Simulation summary

We ran GGA-PBEsol on InGaN2 (space group Cm) (-1.5% axial strain in the [001] direction) and found that its average volume per atom is 13.2 A^3/atom.
We ran HSE06 hybrid DFT on AlBP2 (space group P-6m2) and found that its calculated energy gap is 0.00 eV.
Experimentally, CdIn2S4 (Fd-3m) has an electron mass of 0.19 m_e (single crystal, density-of-states mass from Seebeck and Hall measurements). When cadmoindite (cadmium thioindate) is calculated with GGA-PBE, the CBM effective mass is 0.12 mₑ.
We ran GGA-PBE on MgPdF4 (space group Cmmm) and found that its maximum first-shell bond length around fluorine is 2.183 Å.
When Zn2STe (space group R3m) (under biaxial strain of +1.6% in the (0001) plane, other dimensions fixed) is calculated with PBE+D3 (remark: doubtful: the gap is so narrow that the bands may be inverted), the harmonic average of the effective mass of holes over crystal directions is 0.180 mₑ.
We ran GGA-PBE on WVS2Te2 (space group P3m1) and found that its electronic density of states at the Fermi level N(E_F) is 0.261 states/eV per atom, its electron spin polarization in an energy window around E_F is -50.82 % and its maximum spin magnetic moment on a single atom is 0.899 Bohr magnetons.
When Ge4SSe3 (space group P-1) is calculated with rev-vdW-DF2, the total energy with respect to the Pm-ordered phase is -0.653 meV per atom.
We ran PBE+U on AuFeZr2F11 (space group C2/m) and found that its magnetic moment per atom is 0.27 μB per atom.